- monoclinic K2Zn2O3 [P2_1/c]: DFT-PBEsol volume 14.8 Å³ per atom
- wurtzite AlSb [P63mc], (11-20) surface, 10.9 Å film: DFT-PBEsol calculated band gap 1.06 eV [observed: bulk AlSb (phase not stated): band gap = 1.65 eV (77 K, indirect)]
- triclinic Mg2B2O5 (magnesium pyroborate) [P-1], substitutional nitrogen on the oxygen site (site 1 of 5), doped with 10% nitrogen: DFT-PBE net spin moment of the cell 1 μB
- orthorhombic Al2O3 (aluminium oxide) [Pbcn], (100) slab, t_film = 10.6 Å: DFT-PBE ionization potential 6.10 eV
- hexagonal MgTe (magnesium telluride) [P6_422]: DFT-r2SCAN volume 30.0 Å³ per atom [observed: MgTe (P63mc): volume = 33.00 Å³/atom (diffraction)]
- spinel manganese thiochromite: DFT-PBE (remark: not the ground state) largest spin moment on one atom 4.080 μB [observed: ordered moment = 4.7 μB (powder, for Mn, 4.2 K, neutron diffraction)]
- monoclinic Au5CuSn6 [C2/m], (100) slab, t_film = 19.8 Å: DFT-PBEsol density of states within about 0.2 eV of the Fermi level 0.399 states/eV per atom
- Bi6Te6Se2S, 2D sheet: PET-MAD-S 1.6 (machine-learned potential) formation energy -0.33 eV per atom
- tetragonal RuCuAl4 [P4/nmm], substitutional manganese on the ruthenium site, 1 in every 4 substituted: DFT-PBE substitution energy 1.44 eV
- rhombohedral Zr3NbC4 [R-3m], (11-20) slab, t_film = 6.6 Å: DFT-PBE work function 3.23 eV
- CaC2-type lanthanum dicarbide, (001) slab, t_film = 13.1 Å: PBE+D3 (remark: doubtful: it includes the strain energy of another functional's geometry) surface energy 1.01 J/m²
- hexagonal SrAlSi [P-6m2], (11-20) slab, t_film = 8.5 Å: DFT-PBEsol surface energy 1.04 J/m²